Simulation summary

Formula	Space group	Functional	Shear modulus [GPa]	Elastic modulus [GPa]	Poisson ratio	Density [g/cm3]	Bulk modulus −V(∂P/∂V) [GPa]	Universal anisotropy index A^U	expt.
CaBi$_{2}$TaO$_{8}$	Cmmm	r²SCAN	69.2	180	0.30	7.68	146	1.9	-
AgBSe2	P-1	r2SCAN+rVV10	7.1	19.0	0.34	4.98	18.4	3.7	-
Co$_{2}$Ni$_{8}$Ir	C2/m	r²SCAN	105	273	0.30	10.7	230	1.3	-
Co$_{2}$ZrGe$_{4}$O$_{12}$	P4/nbm	r2SCAN+U	63.2	166	0.31	5.22	149	0.03	-
SrRh3Sn2	P6/mmm	r²SCAN	65.6	167	0.27	8.62	115	0.22	-
SrCu$_{3}$S$_{3}$	P6$_{3}$/m	r²SCAN	11.6	32.1	0.38	4.21	37.0	12	-
GdCuPb	P6$_{3}$mc	r²SCAN	48.6	120	0.23	10.4	74.0	0.19	-
Y$_{8}$RuCu$_{2}$	C2/m	r²SCAN	23.6	62.2	0.32	5.50	57.1	0.75	-
La4CoRu3Si4	P-4m2	r²SCAN	42.0	104	0.24	6.73	53.5	2.4	-
Ga$_{4}$GeSb$_{2}$Se	I$\bar{4}$2m	r2SCAN+rVV10	34.6	86.5	0.25	5.39	57.7	0.46	-
Ir$_{2}$B$_{3}$	C2/m	r²SCAN	69.9	191	0.37	13.7	242	2.3	-
Y$_{2}$NiZn$_{7}$	P$\bar{4}$m2	r²SCAN	18.5	52.1	0.40	6.70	89.1	5.4	-
TbRhSn	P$\bar{6}$2m	r²SCAN	40.8	110	0.34	10	116	0.84	-
Ti$_{3}$NbN$_{4}$	Pm$\bar{3}$m	r²SCAN	190	472	0.24	6.17	305	0.31	-
hexagonal rubidium zinc fluoride	P6$_{3}$/mmc	r²SCAN	31.3	81.3	0.30	4.79	67.6	0.04	-
Ba$_{2}$Al$_{6}$O$_{11}$	Pnnm	r²SCAN	72.8	183	0.26	4.28	126	0.13	-
TiMn2	P63/mmc	r²SCAN	93.1	206	0.11	6.16	87.4	0.02	Young's modulus 217 GPa (micro-indentation at room temperature)
BaVN$_{2}$	Cmce	r²SCAN	32.2	86.7	0.35	5.43	93.5	1.2	-
LaYCu$_{2}$O$_{2}$S$_{2}$	P4mm	r²SCAN	36.3	96.5	0.33	5.84	92.3	1.2	-
NbV3Se2S6	Pmm2	r2SCAN+rVV10	26.5	66.7	0.26	4.33	34.6	6.1	-
Cu$_{4}$Au$_{3}$Zn$_{4}$	Immm	r²SCAN	30.6	85.6	0.40	12	140	13	-
CoMn$_{2}$V$_{3}$(PO$_{4}$)$_{6}$	P1	r2SCAN+U	53.6	142	0.32	3.39	133	0.23	-
Ca4PdAg	P4/mcc	r²SCAN	14.7	38.5	0.31	3.53	33.3	0.47	-
C$_{7}$H$_{5}$N$_{4}$Tl	C2/c	r2SCAN+rVV10	4.4	12.2	0.38	3.05	16.6	0.52	-